Simulation summary

SnSSe in Cm, monoclinic, -1% uniaxial strain along [010] by HSE06@PBE -> theoretical band gap 1.22 eV; vs experiment: SnSSe (alloy, P-3m1): band gap 1.59 eV (nanostructure, diffuse reflectance)
rhombohedral KNbO3 in R3m, -1% uniaxial strain along [11-20] by PBEsol -> theoretical band gap 1.90 eV
alpha2-Ti3Ga by mBJ -> theoretical band gap 0.00 eV
YLuSi2O7 in C2, monoclinic, +1.6% biaxial strain in the (001) plane, other dimensions held by HSE06@PBE -> theoretical band gap 6.31 eV
NaAsSe2 in R-3m, rhombohedral, on the lattice of AgAsSe2 by HSE03 -> theoretical band gap 1.09 eV; vs experiment: unstrained NaAsSe2 (Pc): band gap 1.75 eV (powder, optical absorption edge)
Zr2TiSiO8 in Cmmm, orthorhombic by PBE -> theoretical band gap 1.63 eV
Ti3SSe5 in P3m1, trigonal by r2SCAN+rVV10 -> theoretical band gap 0.00 eV
MgCuP in Pnma, orthorhombic, +1.5% shear strain between [100] and [001] by r2SCAN -> theoretical band gap 0.21 eV
WS2, isolated sheet, +1% biaxial strain in its plane by PBE -> theoretical band gap 1.61 eV
Cd2PI in P3m1, trigonal, +3% uniaxial strain along [11-20], other dimensions held by PBE (remark: doubtful: so small a gap may close between the k-points) -> theoretical band gap 0.08 eV
HfSiSe in P4/nmm, tetragonal, on the lattice of HfSiTe by LDA -> theoretical band gap 0.00 eV
TiSeTe in Pm, monoclinic, on the lattice of MoSeTe by PBE+D3(BJ) -> theoretical band gap 0.00 eV
TaN in I4_1md, tetragonal, +2% biaxial strain in the (001) plane by PBE -> theoretical band gap 0.66 eV; vs experiment: unstrained TaN (ε, hexagonal, P-62m): band gap 0 eV (a metal, no gap)
HgCd5Se2Te4 in P3m1, trigonal, on the lattice of HgZn5Se2Te4 by HSE06 -> theoretical band gap 0.80 eV
open-framework Si (Si24), at 8 GPa by HSE06@PBE (remark: doubtful: the step to a band edge, which was taken from another method's bands, may not hold here) -> theoretical band gap 0.93 eV; vs experiment: Si (Cmcm) at ambient pressure: band gap 1.29 eV (powder, optical absorption edge)
TaWTi2N4 in P3m1, trigonal, +0.8% uniaxial strain along [0001] by vdW-DF-cx -> theoretical band gap 0.00 eV
rock-salt LiBr in Fm-3m, at 1 GPa by r2SCAN -> theoretical band gap 6.16 eV; vs experiment: LiBr (NaCl structure, Fm-3m) at ambient pressure: band gap 7.95 eV
ZnTe in P6422 by HSE06@PBE -> theoretical band gap 0.99 eV; vs experiment: ZnTe (F-43m): band gap 2.26 eV (298 K)
FeNiTi2O6 in R3, rhombohedral, +1% biaxial strain in the (0001) plane by PBE -> theoretical band gap 0.00 eV
GeSi7 in R3, -1.5% biaxial strain in the (0001) plane by LDA -> theoretical band gap 0.00 eV
delta-WN, +1.6% uniaxial strain along [1-100], other dimensions held by AM05 -> theoretical band gap 0.00 eV
TiSiO4 in Cmmm, +1.6% biaxial strain in the (001) plane by WC -> theoretical band gap 1.09 eV
TiSiC2 in P3m1, on the lattice of HfSiC2 by PBEsol -> theoretical band gap 0.93 eV
SnGeSi2O8 in Immm by rSCAN -> theoretical band gap 2.84 eV